Calculated properties

## TbB2 [P6/mmm]
HSE06 results
volume per atom: 12 Å³ per atom
measured: volume = 12.20 Å³/atom (diffraction)

## NdFeO3 [Pnma]
HSE06+D3 results
remark: in its own antiferromagnetic order; 4f moments left out
total magnetic moment per atom: 0.0 μ_B/atom